First-principles data

La3Ni3Ge2 (Cmcm) | HISS | average DOS within approximately ±0.4 eV of the Fermi level 0.480 states/eV per atom
Mo4V (C2/m, No. 12), (010) surface plane, 6.6 Å film | rev-vdW-DF2 | computed band gap Eg 0.00 eV
CuRh5Y6 (Cmmm, No. 65) | DFT (PBEsol) | formation energy per atom -0.71 eV per atom
Co3UScGe (P63mc, No. 186) | WC (remark: doubtful: it includes the strain energy of another functional's geometry) | ΔE_mix vs. P63/mmc U2Co3Ge and P63/mmc Sc2Co3Ge 60.45 meV atom⁻¹
RuZr6Te2 (P31m, No. 157), P_Te, 1 in 6 | DFT (r2SCAN) | cell length a 7.814 Å | c 3.621 Å | average distance from the dopant site to its 9 nearest neighbors 2.867 Å | relative change in volume per atom -1.866 %
bcc columbium, Pd_Nb, 1 in 32 | DFT (r2SCAN) | cell length a 3.297 Å | average distance from the dopant site to its 8 nearest neighbors 2.859 Å | relative change in volume per atom -0.677 %
AlB2-type NbB2 (P6/mmm), Y substituting for Nb, 12.5% Y | DFT (r2SCAN) | average DOS within approximately ±0.4 eV of the Fermi level 0.310 states/eV per atom
SnLiRbF6 (P312, No. 149), (11-20) surface plane, 8.1 Å film | DFT (PBEsol) | IP 6.84 eV
InZrSc2 (I4/mmm, No. 139), (100) surface plane, 10.9 Å film | hybrid DFT (HSE06) (remark: doubtful: it includes the strain energy of another functional's geometry) | surface energy γ 1.43 J m-2
Zr4IrPt7Ag4 (Immm), middle pair | DFT (r2SCAN) | minimum Ir–Ir separation 3.940 Å
Nb2NiGe2 (C2/m) | DFT (r2SCAN) | formation energy per atom -0.47 eV per atom
V2Mo2C3 (C2/m), (001) surface, 5.1 Å film | DFT (PBEsol) | surface energy γ 2.68 J m-2
CuRu6Ta5 (Immm, No. 71), (001) surface plane, 13.1 Å film | vdW-DF2 (remark: doubtful: it includes the strain energy of another functional's geometry) | surface energy γ 1.81 J m-2
SnPd5 (R32, No. 155), Au_Pd (next to 10 Pd and 2 Sn), 1 in 20 | rMS-RPBEl | average DOS within approximately ±0.4 eV of the Fermi level 0.723 states/eV per atom
In2Pt3 (P63/mmc, No. 194), Rh_Pt, 1 in 24 | DFT (r2SCAN) | cell length a 5.608 Å | c 13.81 Å | average distance from the dopant site to its 11 nearest neighbors 2.808 Å | relative change in volume per atom -0.234 %
AlCoTi (Cmcm, No. 63), (001) surface plane, 10.0 Å film | MACE-MPA-0 (machine-learned potential) | surface energy γ 1.91 J m-2
Sr-åkermanite (distrontium magnesium disilicate) (P-421m, No. 113), Lu_Sr, 1 in 8 | hybrid DFT (HSE06) | computed widest band gap in the vicinity of the Fermi level 5.989 eV | computed energy gap between occupied and unoccupied states 0.000 eV; vs measured: undoped Sr2MgSi2O7 (P-421m): optical gap = 7.29 eV (powder, 10 K, host exciton peak in synchrotron VUV excitation spectrum)
Ga2AuBa, (001)-oriented film, about 14 Å thick (on the ordered crystal's own axes), with Cd for the outermost Ga | hybrid DFT (HSE06) | computed band gap Eg 0.00 eV
In2Ni2Ca (P-1, No. 2) | HISS (remark: doubtful: it relaxed to a cell whose proportions differ from the given one's by over 8%) | computed band gap Eg 0.00 eV
Pt2Nb (Immm, No. 71), (100) surface plane, 4.2 Å film | DFT (r2SCAN) | average distance from each atom to its closest neighbor 2.666 Å | slab thickness d between the centres of the outermost atoms 2.710 Å | minimum nearest-neighbour distance 2.472 Å
HgCd3Se3S (Amm2, No. 38) | vdW-DF3-opt1 (remark: doubtful: the gap is so narrow that the bands may be crossed or inverted) | computed band gap Eg 0.05 eV
Sc4AsS3 (I4/mmm, No. 139), (100) surface plane, 13.1 Å film | PET-OMAD-S (machine-learned potential) | surface energy γ 0.64 J m-2
Ag3NaK2C6N6 (P-31m, No. 162), neutral K_i, 54-atom cell | HLE17 | computed widest band gap in the vicinity of the Fermi level 3.693 eV | computed energy gap between occupied and unoccupied states 0.000 eV
VMo2S3Se3 (Cm, No. 8) | r²SCAN+D3(BJ) | atomic volume 18.9 Å3/atom